Calculated properties

formula & space group & case & functional & remark & result & measured \\
\hline
BaMg2P2 & P-3m1 & +1.2% biaxial strain in the (10-10) plane & HSE06@PBE & - & calculated smallest direct gap 2.463 eV & - \\
tetragonal YScPb & I4/mmm, no. 139 & - & PET-OMat-S (machine-learned potential) & - & lowest optical-branch frequency at the BZ center (negative for an imaginary mode) 58.86 1/cm & - \\
α-germanium(II) sulfide & - & (100) in-plane biaxial strain of +3.6%, no out-of-plane cell relaxation & GW (G₀W₀@PBE) & - & calculated smallest direct gap 1.972 eV & unstrained GeS (Pnma): smallest direct gap 1.7 eV (single crystal, 20 K, photoreflectance) \\
orthorhombic W₂IrPt & Pmm2, no. 25 & - & MACE-MPA-0 (machine-learned potential) & - & Voigt–Reuss–Hill shear modulus 160.9 GPa; Young's modulus (Voigt–Reuss–Hill average) 418.3 GPa; νH 0.300; polycrystalline longitudinal sound velocity 5.228 km/s; polycrystalline shear wave velocity 2.795 km/s; θD^el 375.1 K & - \\
fluorite zirconium oxide & - & 6 GPa & PBEsol+SOC & - & calculated energy gap 3.39 eV & ZrO2 (cubic fluorite, Fm-3m) at ambient pressure: band gap 5.8 eV (indirect) \\
wurtzite AlN & P63mc & on the lattice of GaN & DFT (r2SCAN) & - & static εr 9.1 & unstrained AlN (P63mc): static permittivity 8.8 (298 K) \\
orthorhombic strontium titanium oxide (SrTiO₃) & Imma, no. 74 & uniaxial [100] strain of -1% & DFT-PBEsol & - & longest Ti bond length in the first coordination shell 1.958 Å; mean transverse normal strain 0.234 % & - \\
monoclinic InGa₄AlAs₆ & Cm, no. 8 & - & GFN1-xTB (tight binding) & - & Voigt–Reuss–Hill shear modulus 26.83 GPa; Young's modulus (Voigt–Reuss–Hill average) 70.00 GPa & - \\
monoclinic MnGeS₂ & C2/m, no. 12 & (001) biaxial strain, ε = -0.5% & WC & - & largest local spin magnetic moment μ_spin 4.126 μ_B & - \\
tetragonal hafnium zirconate (HfZrO₄) & P4̄m2, no. 115 & sheared by +4.5% between the [001] and [110] axes & DFT-PBE & - & energy relative to the unstrained structure 0.630 meV/atom; stress in shear 0.476 GPa & - \\
cubic perovskite RbMgF3 & Pm-3m & - & GW (G₀W₀@PBE) & - & calculated smallest direct gap 11.47 eV & - \\
rhombohedral tungsten(IV) telluride (WTe₂) & R3m, no. 160 & - & PBE0+SOC & - & calculated smallest direct gap 1.600 eV & - \\
Hf5C2N3 & R-3m & -1.5% biaxial strain in the (0001) plane & DFT-PBE & - & DOS within ~0.2 eV of EF 0.226 states/eV per atom; energy relative to the unstrained structure 9.572 meV/atom; mean in-plane stress σ∥ (positive = tensile) -8.451 GPa & - \\
tetragonal Ba₃ZrPb₂O₉ & P4/mmm, no. 123 & - & MACE-MPA-0 (machine-learned potential) & - & Voigt–Reuss–Hill shear modulus 61.49 GPa; Young's modulus (Voigt–Reuss–Hill average) 156.1 GPa; c11 212.1 GPa; c12 62.38 GPa; c13 63.09 GPa; c33 215.1 GPa & - \\
tetragonal lanthanum carbide (LaC₂) & I4/mmm, no. 139 & at the lattice parameters of YC₂ & AM05+SOC & - & DOS within ~0.2 eV of EF 0.265 states/eV per atom; average electron speed at the Fermi level 8.591 10⁵ m/s & - \\
trigonal InGaN₂ & P3m1, no. 156 & at the lattice parameters of InScN₂ & PBE0 & - & calculated energy gap 1.67 eV & In0.5Ga0.5N (alloy, wurtzite, P63mc): band gap 1.75 eV (film, 295 K, optical absorption) \\
monoclinic TiPtSe₄ & P2/m, no. 10 & - & DFT-PBE & doubtful: it includes the strain energy of another functional's geometry & formation energy per atom -0.67 eV atom⁻¹ & - \\
tetragonal SrCaTi₂O₆ & I4̄2m, no. 121 & sheared by +4.5% between the [100] and [001] axes & DFT-PBEsol & doubtful & shortest Ca–neighbor distance in the first coordination shell 2.427 Å & - \\
Ta2VN3 & P3 & - & DFT (r2SCAN) & - & formation energy per atom -1.30 eV atom⁻¹ & - \\
tetragonal Ba₂NbSnO₆ & P4/mmm, no. 123 & (001) biaxial strain, ε = +1.5% & DFT-PBE & doubtful & energy relative to the unstrained structure 5.448 meV/atom & - \\
tetragonal hafnium dioxide (HfO₂) & P4₂/nmc, no. 137 & (001) biaxial strain, ε = +1.5% & rev-vdW-DF2 & - & V/N 11.1 Å^3/atom & unstrained HfO2 (P21/c): volume 11.53 Å³/atom (diffraction) \\
hexagonal TlScS₂ & P6₃/mmc, no. 194 & - & SevenNet-0 (machine-learned potential) & - & V/N 23.4 Å^3/atom & - \\
trigonal Ti₃NbAl₂C₂ & P3̄m1, no. 164 & ordering with P3̄m1 symmetry, 0% of pairs unlike & SevenNet-l3i5 (machine-learned potential) & - & energy relative to the ordered P3m1 structure 14.54 meV/atom & - \\
rhombohedral caustic soda (NaOH) & R3m, no. 160 & sheared by +2.25% between the [0001] and [112̄0] axes & DFT-PBEsol & - & nearest-neighbor distance averaged over all atoms 1.384 Å; shortest Na–neighbor distance in the first coordination shell 2.206 Å; longest Na bond length in the first coordination shell 2.382 Å & - \\